Computed values

formula  symmetry  system  theory  remark  result  experiment
TiWCu2Ge4  #99  -  PBEsol  -  lowest zone-centre optic mode frequency (negative when imaginary) 88.80 1/cm  -
ordered SrZnInAl1.5Ga0.5  #5  on the lattice of Sr2Zn2In2Cd3Ga  PBEsol  -  density of electronic states g(E) within roughly 0.2 eV on either side of the Fermi level 0.332 states/eV per atom  -
BaMg2AgGa  #107  -  r²SCAN  -  volume per atom 26 A^3/atom  -
ScAl7N8  P3m1  -  r²SCAN  -  density 3.302 g/cm^3; average nearest-neighbor distance 1.905 Å; cell length a 3.148 Å; lattice constant c 20.26 Å; average Sc-site bond length (4 nearest neighbors) 2.033 Å  -
WV4C5  #187  -  optB86b-vdW  -  volume per atom 9 A^3/atom  -
B5Al2P4As3  #160  -  r²SCAN  -  density of electronic states g(E) within roughly 0.4 eV on either side of the Fermi level 0.087 states/eV per atom  -
VGaFe2  #123  -  PBEsol  -  density of electronic states g(E) within roughly 0.2 eV on either side of the Fermi level 0.264 states/eV per atom; mean Fermi speed 2.180 10⁵ m/s; Voigt–Reuss–Hill shear modulus 126.8 GPa; Hill Young's modulus E_H 323.8 GPa; elastic tensor component C11 393.5 GPa; elastic tensor component C12 156.0 GPa  -
Mg5ScPd3Zn3  Imm2  -  r2SCAN+SOC  doubtful: it includes the strain energy of another functional's geometry  formation enthalpy -0.4 eV atom⁻¹  -
Heusler ScCo2Sn  -  +3% biaxial strain in the (001) plane, other dimensions held  MS1  -  calculated energy gap 0.0 eV  -
Mg2Ga  P-62m  -  PET-MAD-S 1.6 (machine-learned potential)  -  volume per atom 20 A^3/atom  Mg2Ga (P-62c): volume 20.15 Å³/atom (diffraction)
Ge  P43212  +1.5% biaxial strain in the (001) plane  HSE06  -  calculated minimum direct band gap 0.792 eV; E(ε) − E(0) 4.944 meV atom⁻¹; direction-averaged in-plane stress σ_ip (positive for tension) 2.473 GPa  -
LaAuSn  #186  -1% biaxial strain in the (0001) plane  OFR2  -  volume per atom 25 A^3/atom  -
δ-Pd2Al3  -  -  HSE06  -  density of electronic states g(E) within roughly 0.2 eV on either side of the Fermi level 0.199 states/eV per atom  -
ordered Ge0.75Si0.25C  #6  -  PBEsol  -  calculated energy gap 0.0 eV  -
ScTi2N3  #164  -  PBEsol  -  volume per atom 10 A^3/atom  -
HfNbBN  #160  -  MACE-MPA-0 (machine-learned potential)  -  lowest zone-centre optic mode frequency (negative when imaginary) 117.0 1/cm  -